Na3TeF (Pm-3m) (+1.5% biaxial strain in the (001) plane) was studied in LMBJ, where its conduction-band effective mass equals 0.37 m_e.
Mg₂Fe₃Ge (R-3m, #166) was studied in WC, where its electronic DOS in a window of about ±0.2 eV centered on the Fermi energy equals 0.860 states/eV per atom, its spin polarization ratio near the Fermi energy equals -52.72 % and its maximum site-projected spin moment equals 1.978 Bohr magnetons.
Within DFT (r2SCAN), LaFeO₃ (P4/mbm, #127) is found to have a volume of 12 Å3/atom. When LaFeO3 (Pnma) is measured, the volume is 12.10 Å³/atom (50 K, diffraction).
Ni₄BGe (P4/mmm, #123) was studied in hybrid DFT (HSE06), where its electronic DOS in a window of about ±0.2 eV centered on the Fermi energy equals 0.256 states/eV per atom.
Within hybrid DFT (HSE06), Ag2SiS3 (Cmc21) is found to have a length of lattice vector a of 11.75 Å, a b-axis length of 7.029 Å, a c of 6.279 Å, a volumetric mass density of 4.355 g/cm^3 and an average nearest-neighbor distance ⟨dNN⟩ of 2.246 Å. In the lab, Ag2SiS3 (monoclinic, P21/c) shows a density of 4.3988 g/cm³ (calculated from X-ray cell).
ZrSn4S7Se3 (P3m1) was studied in DFT (LDA), where its theoretical Eg equals 0.5 eV.
Within DFT (r2SCAN), Ge₅STe₄ (Imm2, #44) is found to have a length of lattice vector a of 4.078 Å, a b-axis length of 29.39 Å, a c of 4.422 Å, a volumetric mass density of 5.675 g/cm^3 and an average nearest-neighbor distance ⟨dNN⟩ of 2.726 Å.
Within PET-OMat-S (machine-learned potential), PdAuSi₄ (P4/mmm, #123) (remark: doubtful: the cell is unstable against strain in DFT) is found to have a c44 of 4.31 GPa, a νH of 0.464, a longitudinal sound velocity vl (polycrystalline) of 4.549 km/s, a polycrystalline transverse sound velocity of 1.177 km/s and a Debye temperature (elastic) of 154.3 K.